{"compound": "ScInN2", "space_group": "P-1, triclinic", "method": "DFT (PBE)", "energy relative to the C2/m ordering [meV per atom]": 0.931}
{"compound": "CdZnAl4O8", "space_group": "F-43m, cubic", "method": "vdW-DF-cx", "remark": "doubtful", "direction-averaged hole mass mh (harmonic mean) [m_e]": 0.890}
{"compound": "YScInN3", "space_group": "I4mm, tetragonal", "system": "(100) biaxial strain, ε = -2%", "method": "GLLB-SC", "direction-averaged hole mass mh (harmonic mean) [m_e]": 0.516}
{"compound": "Sc4AlN5", "space_group": "R-3m, rhombohedral", "method": "PET-MAD-S 1.6 (machine-learned potential)", "polycrystalline shear modulus in the Voigt-Reuss-Hill approximation [GPa]": 163.8, "E_VRH [GPa]": 390.1, "second-order elastic constant C11 [GPa]": 435.5, "second-order elastic constant C12 [GPa]": 110.3, "second-order elastic constant C13 [GPa]": 84.43, "second-order elastic constant C33 [GPa]": 461.6}
{"compound": "zinc-blende manganese mononitride", "method": "AM05", "average vF [10⁵ m/s]": 1.391}
{"compound": "Pt3Zn3Sn2", "space_group": "Pmm2, orthorhombic", "system": "(010) biaxial strain, ε = +2%", "method": "DFT (PBEsol)", "calculated E_gap [eV]": 0.0}
{"compound": "La2MoO6", "space_group": "I-42m", "method": "PET-OMAD-S (machine-learned potential)", "cell volume per atom [Å³ per atom]": 17, "experimental value": "volume 14.85 Å³/atom (diffraction)"}
{"compound": "HfZrSi4", "space_group": "F222, orthorhombic", "method": "DFT (PBE)", "cell volume per atom [Å³ per atom]": 16}
{"compound": "WMoO6", "space_group": "Pmm2, orthorhombic", "system": "(001) biaxial strain, ε = -1.5%", "method": "DFT (PBEsol)", "largest W–ligand distance in the first coordination shell [angstrom]": 1.883, "strain along the (001) plane normal [%]": 1.512}
{"compound": "ZrSi5N8", "space_group": "I-4, tetragonal", "method": "GFN1-xTB (tight binding)", "remark": "doubtful: the cell is unstable against strain in DFT", "second-order elastic constant C44 [GPa]": 74.84}
{"compound": "Al4PAs3", "space_group": "P-4m2, tetragonal", "method": "PET-MAD-S 1.6 (machine-learned potential)", "B0 [GPa]": 70}
{"compound": "CoV2RuO6", "space_group": "R3", "system": "+2% biaxial strain in the (0001) plane, other dimensions held", "method": "DFT (PBEsol)", "remark": "doubtful", "E(ε) − E(0) [meV per atom]": 11.36, "mean in-plane normal stress in the tension-positive convention [GPa]": 9.522}